Formula & Symmetry & Case & Functional & Remark & Result & experiment \\
\hline
SiO$_{2}$ & P2$_{1}$/c & - & HSE06 hybrid DFT & - & calculated smallest direct gap 7.491 eV & SiO2 (P42/mnm): optical gap = 8.75 eV (single crystal, 290 K, optical absorption threshold) \\
Hf$_{2}$CN & Pmma & - & r2SCAN meta-GGA & - & resistivity at 300 K 39.4 μΩ cm & - \\
Li$_{2}$BaTiO$_{4}$ & I$\bar{4}$2m & - & PBEsol+U & - & elastic constant C13 48.56 GPa; elastic constant C33 116.4 GPa; elastic constant C44 23.68 GPa; Poisson's ratio (Hill average) 0.321; longitudinal speed of sound in a polycrystal 5.450 km/s; transverse speed of sound in a polycrystal 2.799 km/s & - \\
SrSiSn$_{3}$ & Fmm2 & - & PET-OMAD-S (machine-learned potential) & - & lowest optical phonon at the zone centre (negative if imaginary) 35.47 cm⁻¹ & - \\
ZrN & P6$_{3}$/mmc & - & WC & - & formation energy -2.12 eV/atom & ZrN (Fm-3m): formation enthalpy = -87 kcal/mol (298 K) \\
FrAgCu$_{2}$Se$_{2}$ & C2/m & -2% biaxial strain in the (010) plane & GGA-PBEsol & - & static dielectric constant 7.5 & - \\
V$_{2}$MoMn & F$\bar{4}$3m & - & r2SCAN meta-GGA & without LO-TO splitting & highest zone-center phonon 310 cm-1 & - \\
MgHfPtZn & F$\bar{4}$3m & at 15 GPa & LAK & - & volume 15.7 Å³/atom & - \\
LiHfRhGe & F$\bar{4}$3m & - & LMBJ & - & calculated band gap 1.58 eV & - \\
Hf2GaN & P63/mmc & - & MACE-MPA-0 (machine-learned potential) & - & volume 15.5 Å³/atom & - \\
Mg4AsPN6 & Cm & - & GGA-PBEsol & - & volume 11.4 Å³/atom & - \\
ordered Ge$_{0.5}$Sn$_{0.5}$ & Pmma & - & r2SCAN meta-GGA & - & bulk modulus 54 GPa & - \\
Cd$_{2}$HgSeTe$_{2}$ & Imm2 & - & optB88-vdW & - & calculated band gap 0.00 eV & - \\
MgTiSiO5 & Cc & - & r2SCAN meta-GGA & - & static dielectric constant 45.6 & - \\
CsLiMgS$_{2}$ & I$\bar{4}$m2 & - & GGA-PBEsol & - & volume 24.0 Å³/atom & - \\
NaAgN2O6 & R-3 & - & LMBJ & - & electron effective mass 3.86 m_e & - \\
LiTlCl$_{2}$ & Cmcm & on the lattice of LiTlBr2 & GGA-PBEsol & without LO-TO splitting & highest zone-center phonon 309 cm-1 & - \\
LaNiO2 & P4/mmm & - & GGA-PBEsol & - & lattice constant a 3.882 Å; lattice constant c 3.355 Å; density 7.538 g/cm³; mean distance to the nearest neighbour 2.097 Å; shortest distance from O to its first shell of neighbours 1.941 Å; longest distance from O to its first shell of neighbours 1.941 Å & a = 3.958, c = 3.363 Å (infinite-layer tetragonal, 300 K, powder XRD) \\
W3Ge2Si4 & C222 & - & SevenNet-l3i5 (machine-learned potential) & - & lowest optical phonon at the zone centre (negative if imaginary) 78.96 cm⁻¹ & - \\
V$_{2}$Al & I4/mmm & - & OFR2 & - & volume 13.9 Å³/atom & - \\
NiAs-type SnCu & - & - & HSE06 hybrid DFT & - & volume 18.9 Å³/atom & volume = 19.33 Å³/atom (diffraction) \\
Zn$_{6}$ZrO$_{8}$ & Fm$\bar{3}$m & - & vdW-DF2 & - & hole mass (harmonic mean over directions) 1.010 m_e; shear modulus (Hill average) 33.58 GPa; Young's modulus (Hill average) 91.91 GPa; elastic constant C11 139.2 GPa; elastic constant C12 104.8 GPa & - \\
BaMg$_{4}$Ga$_{2}$Sn & P4/mmm & - & HSE06 hybrid DFT & - & formation energy -0.32 eV/atom & - \\
Hf$_{2}$TiN$_{2}$ & R3m & on the lattice of Hf2ZrN2 & r2SCAN meta-GGA & doubtful & resistivity from phonons at 300 K (in the basal plane) 196.0 μΩ cm; resistivity from phonons at 300 K (along c) 216.0 μΩ cm; electron-phonon coupling constant λ 1.329; electrons' mean free path at 300 K 1.462 nm & - \\